Calculated properties

When I2 Nb1 O1 [#12] (in the unit cell of NbOBr$_2$) is calculated with HSE06+D3, the calculated smallest valence-to-conduction band gap at the same k-point is 1.585 eV.
We ran MACE-MPA-0 (machine-learned potential) on Mg4 Ti5 [#139] and found that its formation enthalpy is 0.18 eV atom⁻¹.
We ran PET-OMat-S (machine-learned potential) on Au1 Ni1 Pd2 [#156] and found that its wavenumber of the lowest-lying optical phonon at the Brillouin zone centre (negative if imaginary) is 50.25 cm^-1.
We ran DFT-r2SCAN on Sc4PdPt2Ga [R-3m] and found that its elastic tensor component C$_{33}$ is 201.4 GPa, its elastic tensor component C$_{44}$ is 36.21 GPa, its ν$_H$ is 0.347, its speed of sound (longitudinal, polycrystalline) is 4.614 km s⁻¹, its polycrystalline shear wave velocity is 2.232 km s⁻¹ and its θ$_D$ from elastic constants is 285.0 K.
When In2 N6 Sc3 Y1 [#38] (under biaxial strain of -2.4% in the (001) plane) is calculated with DFT-r2SCAN (remark: doubtful: two programs disagree under PBEsol), the hole effective mass m$_h$* harmonically averaged over directions is 0.606 mₑ.
When Sc3GaAl2N6 [Cm] (+0.8% uniaxial strain along [001]) is calculated with BLYP, the hole effective mass m$_h$* harmonically averaged over directions is 0.640 mₑ.
When Ni5Li2Sn [I4/mmm] is calculated with optB88-vdW (remark: doubtful: it includes the strain energy of another functional's geometry), the formation enthalpy is -0.05 eV atom⁻¹.
When β-ZrNBr is calculated with DFT (LDA), the elastic tensor component C$_{33}$ is 50.42 GPa, the elastic tensor component C$_{44}$ is 12.71 GPa and the ν$_H$ is 0.293.
When β-Lu$_2$Si$_2$O$_7$ (at 1.5 GPa) is calculated with DFT-PBEsol, the hole effective mass m$_h$* harmonically averaged over directions is 2.683 mₑ.
When Ta4Rh [I4/m] is calculated with DFT-r2SCAN, the lattice constant a is 7.183 Å, the unit-cell edge length c is 3.321 Å, the volumetric mass density is 16.03 g cm⁻³, the mean nearest-neighbour (NN) spacing is 2.802 Å, the shortest Ta nearest-neighbour distance is 2.802 Å and the first-shell Ta bond distance (max.) is 2.826 Å.
When Co2 Ge2 Np1 [#139] is calculated with DFT-PBEsol (remark: doubtful), the density of electronic states g(E) within roughly 0.2 eV on either side of the Fermi level is 1.912 states/eV per atom and the largest single-site spin moment (m$_{max}$) is 3.381 Bohr magnetons.
When orthorhombic FeB$_4$ (under biaxial strain of +3% in the (001) plane) is calculated with DFT-PBEsol, the cell volume per atom is 7.3 Å³/atom. In experiments on unstrained FeB4 (Pnnm), the volume is 7.28 Å³/atom (diffraction).
We ran DFT-PBEsol on YAgSi [P63/mmc] and found that its elastic tensor component C$_{33}$ is 106.2 GPa, its elastic tensor component C$_{44}$ is 55.39 GPa, its ν$_H$ is 0.266, its speed of sound (longitudinal, polycrystalline) is 5.169 km s⁻¹, its polycrystalline shear wave velocity is 2.918 km s⁻¹ and its θ$_D$ from elastic constants is 356.0 K.
We ran MACE-MPA-0 (machine-learned potential) on ordered Hf$_{0.25}$Zr$_{0.75}$O$_2$ [#21] and found that its cell volume per atom is 14.8 Å³/atom.
When NbSn2Se6 [C2/m] (at 2 GPa) is calculated with r2SCAN+D3(BJ), the first-shell Nb bond distance (max.) is 2.611 Å and the relative change in volume ΔV/V$_0$ is -5.405 %.
We ran DFT (LDA) on ordered MgHfPt$_2$Sb$_{0.5}$As$_{1.5}$ [#5] and found that its calculated energy band gap is 0.00 eV.
We ran DFT-HSE06 on Sb1 Ta5 [#189] and found that its calculated energy band gap is 0.00 eV.
We ran DFT-PBEsol on Cr3Fe5 [Cmmm] (+2% biaxial strain in the (001) plane) (remark: doubtful) and found that its calculated energy band gap is 0.00 eV.
We ran DFT-r2SCAN on Hf3 Pt1 [#223] and found that its volumetric mass density is 15.59 g cm⁻³, its mean nearest-neighbour (NN) spacing is 2.769 Å, its lattice constant a is 5.379 Å and its average Hf-site bond length (14 nearest neighbors) is 3.126 Å.
We ran DFT-r2SCAN on PbZn4S3Te2 [I4/mmm] and found that its formation enthalpy is -0.38 eV atom⁻¹.
We ran DFT-PBEsol on Ag1 Al1 S2 [#156] ([1$\bar{1}$00]–[0001] shear strain: +3%) (remark: doubtful) and found that its effective mass of electrons is 0.37 mₑ.
We ran SevenNet-l3i5 (machine-learned potential) on monoclinic NbTe2 [C2/m] (+0.75% uniaxial strain along [010]) and found that its cell volume per atom is 28.7 Å³/atom. Experiment gives unstrained NbTe2 (C2/m) a volume of 26.20 Å³/atom (diffraction).
When S2 Te1 Y2 [#139] is calculated with DFT-PBEsol, the Im(ñ) at 193 nm is 1.647.
When B2 Ge1 Mg1 O6 [#148] (at 2 GPa) is calculated with DFT-PBEsol, the cell volume per atom is 8.7 Å³/atom.